Computed values

NaSr3NbO6 (space group R-3c)
functional: r2SCAN+rVV10
net magnetic moment μ: 0.0 μB/atom

Ca₃SiN₃ (space group R3̄)
functional: r2SCAN meta-GGA
net magnetic moment μ: 0.0 μB/atom

CuNiS₂ (space group Cmc2₁)
functional: r2SCAN meta-GGA
net magnetic moment μ: 0.0 μB/atom

Hg4GeS6 (space group Cc)
functional: r2SCAN meta-GGA
net magnetic moment μ: 0.0 μB/atom

9R-barium ruthenium trioxide (space group R3̄m)
functional: r2SCAN meta-GGA
remark: the magnetic order is undecided
net magnetic moment μ: 0.1 μB/atom
lab value: BaRuO3 (3C cubic perovskite, Pm-3m): saturation moment per atom 0.16 μB

LaBiO₃ (space group R3c)
functional: r2SCAN+rVV10
net magnetic moment μ: 0.0 μB/atom

SrO₃ (space group Aea2)
functional: r2SCAN meta-GGA
net magnetic moment μ: 0.0 μB/atom

Ca₄GeO₆ (space group R3̄c)
functional: r2SCAN meta-GGA
net magnetic moment μ: 0.0 μB/atom

CaYAlSiO₆ (space group Pc)
functional: r2SCAN meta-GGA
net magnetic moment μ: 0.0 μB/atom

MnP-type molybdenum monoarsenide
functional: r2SCAN meta-GGA
net magnetic moment μ: 0.0 μB/atom

Sc₅W₂C₇ (space group Cmmm)
functional: r2SCAN meta-GGA
net magnetic moment μ: 0.0 μB/atom

Eu3Si6O9N4 (space group P3)
functional: r2SCAN meta-GGA
remark: the magnetic order is undecided
net magnetic moment μ: 1.0 μB/atom

bct elemental tin (space group I4/mmm)
functional: r2SCAN meta-GGA
net magnetic moment μ: 0.0 μB/atom

1T-PdSe2 (space group P-3m1)
functional: r2SCAN meta-GGA
net magnetic moment μ: 0.0 μB/atom

Co₃Pt₇ (space group C2/m)
functional: r2SCAN meta-GGA
net magnetic moment μ: 0.9 μB/atom

ScZr₃N₄ (space group Pm3̄m)
functional: r2SCAN meta-GGA
net magnetic moment μ: 0.0 μB/atom

Ba₂Bi₂O₅ (space group P2₁/c)
functional: HSE06 hybrid DFT
net magnetic moment μ: 0.0 μB/atom

Li2AgIn (space group F-43m)
functional: r2SCAN meta-GGA
net magnetic moment μ: 0.0 μB/atom

InAlTe2 (space group I4/mcm)
functional: r2SCAN+rVV10
net magnetic moment μ: 0.0 μB/atom

CaTi₂SnO₆ (space group Amm2)
functional: r2SCANh
net magnetic moment μ: 0.0 μB/atom

MnRh₄In₃ (space group Im3̄m)
functional: r2SCAN meta-GGA
net magnetic moment μ: 0.0 μB/atom

Li₈CaCd₄ (space group I4/mmm)
functional: r2SCAN meta-GGA
net magnetic moment μ: 0.0 μB/atom

HoNiIn₅ (space group P4/mmm)
functional: r2SCAN+rVV10
remark: 4f moments left out
net magnetic moment μ: 0.0 μB/atom

La₂GeS (space group I4₁/amd)
functional: r2SCAN meta-GGA
net magnetic moment μ: 0.0 μB/atom

dicobalt nitride (space group Pnnm)
functional: r2SCAN meta-GGA
net magnetic moment μ: 0.0 μB/atom

Pb₂Sn₂As₃ (space group R3̄m)
functional: rev-vdW-DF2
net magnetic moment μ: 0.0 μB/atom

Ag3BiTe4 (space group C2/m)
functional: r2SCAN+rVV10
net magnetic moment μ: 0.0 μB/atom

Hf₂O(AsO₄)₂ (space group C2/m)
functional: r2SCAN meta-GGA
net magnetic moment μ: 0.0 μB/atom

HoFe₂Al (space group P6₃/mmc)
functional: r2SCAN meta-GGA
remark: 4f moments left out
net magnetic moment μ: 0.0 μB/atom

Mg₂Ag₆Sb (space group P4₂/mnm)
functional: r2SCAN meta-GGA
net magnetic moment μ: 0.0 μB/atom

ZrSBr (space group Pmmn)
functional: rev-vdW-DF2
net magnetic moment μ: 0.0 μB/atom

Sm6RuO12 (space group R-3)
functional: r2SCAN meta-GGA
remark: 4f moments left out; the magnetic order is undecided
net magnetic moment μ: 0.1 μB/atom